Formula; Symmetry; System; expt.; Theory; Result
Nb5FeRh10C4; P4/m; -; -; DFT-PBE; largest spin moment on one atom 2.970 μB
manganese silicon nitride (MnSiN₂); Pna2₁; -; -; PBE+U; largest spin moment on one atom 4.457 μB
S₃SeVW; P3m1; +3% uniaxial strain along [11-20]; -; HSE03; largest spin moment on one atom 1.020 μB
CdF₇FeNa₂; Imma; -; -; PBE+U; largest spin moment on one atom 4.430 μB
Ca₄CoCr₆O₁₆; I4̄m2; -; -; PBE+U; largest spin moment on one atom 3.520 μB
rutile ferrous fluoride; P4₂/mnm; on the lattice of MnF2; unstrained FeF2 (rutile, P42/mnm): ordered moment = 3.93 μB (single crystal, for Fe, high-energy nonresonant magnetic x-ray diffraction); DFT (r2SCAN); largest spin moment on one atom 3.698 μB
CrGaI₂S₂; Pmm2; -; -; HSEsol; largest spin moment on one atom 3.116 μB
CrF₁₂IrK₆; R3̄m; at 8 GPa; -; DFT (LDA); largest spin moment on one atom 2.670 μB
Cr₂O₇Pb₃; Cmc2₁; -; -; DFT (r2SCAN); largest spin moment on one atom 2.810 μB
Ca2NiMoO6; Fm-3m; -; -; DFT (r2SCAN); largest spin moment on one atom 1.670 μB
CdCl2-type nickel(II) chloride; -; -2% biaxial strain in the (0001) plane; unstrained NiCl2 (CdCl2 type, R-3m): ordered moment = 2.11 μB (for Ni); DFT (LDA); "largest spin moment on one atom 1.344 μB; energy relative to the unstrained cell 6.631 meV/atom; mean in-plane stress, positive in tension -3.009 GPa"
InFe3O6; R3; +3% biaxial strain in the (0001) plane; -; PW91+U; largest spin moment on one atom 4.306 μB